DFT (PBE) predicts that FeNi$_{2}$ZnAl$_{2}$ (Pm, monoclinic) (uniaxial strain ∥ [001]: +1%) has a lattice parameter along the a axis of 6.377 Å, a cell length b of 2.915 Å, a c lattice constant of 8.176 Å, a crystallographic density D$_{x}$ of 6.715 g/cm³, a mean NN distance of 2.474 Å and a shortest center-to-vertex distance in the Al coordination polyhedron of 2.438 Å. DFT (PBEsol) predicts that MnP-type NiSi (Pnma, orthorhombic) has a lattice parameter along the a axis of 5.082 Å, a cell length b of 3.376 Å, a c lattice constant of 5.506 Å, a crystallographic density D$_{x}$ of 6.103 g/cm³, a mean NN distance of 2.264 Å and a d$_{min}$(Ni–any atom) of 2.264 Å. As measured, it has a = 5.175, b = 3.332, c = 5.609 Å (diffraction, on the paper's own axes) and a density of 5.86 g/cm³ (B31 (MnP type)).